Computed values

At the r2SCAN level, tetragonal Sn4PdRh3Ca2 in #115 shows a bulk modulus B of 97 GPa. According to r2SCAN+rVV10, La3AsP2 in I4/mmm has a bulk modulus B of 76 GPa. According to r2SCAN, monoclinic Au2Ca3Sr2 in #12 has a bulk modulus B of 24 GPa. At the r2SCAN+rVV10 level, trigonal Cu3CsS2 in #164 shows a bulk modulus B of 21 GPa. According to r2SCAN, ScCuZn2 in F-43m has a bulk modulus B of 103 GPa. At the r2SCAN level, cubic Al3Nb3C in #227 shows a bulk modulus B of 188 GPa. At the r2SCAN level, tetragonal Ni9SiSb2 in #123 shows a bulk modulus B of 201 GPa. At the r2SCAN+rVV10 level, rhombohedral Ba2PI in #166 shows a bulk modulus B of 30 GPa. According to r2SCAN, rhombohedral MnBi2GeS6 in #146 has a bulk modulus B of 54 GPa. According to r2SCAN+rVV10, orthorhombic Pd2Sr2Ba in #36 has a bulk modulus B of 26 GPa. According to r2SCAN, monoclinic Ho2Si4CN6 in #14 has a bulk modulus B of 182 GPa. Experiment gives it a bulk modulus of 162 GPa (nitridocarbidosilicate, powder, high-pressure experiment). At the r2SCAN level, Zr3NbRu4 in Pmmm shows a bulk modulus B of 205 GPa.